Computed values

r2SCAN+rVV10 gives monoclinic Hf3Ge7TcSiF32 [No. 6] a V/N of 14.6 Å^3/atom. r²SCAN predicts that RaTaO3 [Pm-3m] has a V/N of 14.1 Å^3/atom. HSEsol gives monoclinic SbB3O6 [No. 5] a V/N of 10.9 Å^3/atom. r²SCAN predicts that tetragonal PtCo4 [No. 87] has a V/N of 11.9 Å^3/atom. r2SCAN+rVV10 gives tetragonal BiRu4Zr3 [No. 123] a V/N of 17.4 Å^3/atom. r²SCAN predicts that tetragonal Au2Tm [No. 139] has a V/N of 20.0 Å^3/atom. Experimentally, it has a volume of 19.69 Å³/atom (diffraction). r²SCAN predicts that monoclinic ZrHfMgLi2N4 [No. 11] has a V/N of 10.6 Å^3/atom. rev-vdW-DF2 gives orthorhombic InRu2Sm3 [No. 63] a V/N of 22.6 Å^3/atom. r²SCAN predicts that monoclinic Ta6CaO16 [No. 6] has a V/N of 11.8 Å^3/atom. r²SCAN predicts that triclinic Sn9Cd11Li18SbHS39 [No. 1] has a V/N of 23.1 Å^3/atom. r2SCAN+rVV10 predicts that RbCuBeTe2 [I-4m2] has a V/N of 25.9 Å^3/atom. r2SCAN+D3 gives orthorhombic Ti20S21 [No. 25] a V/N of 14.8 Å^3/atom.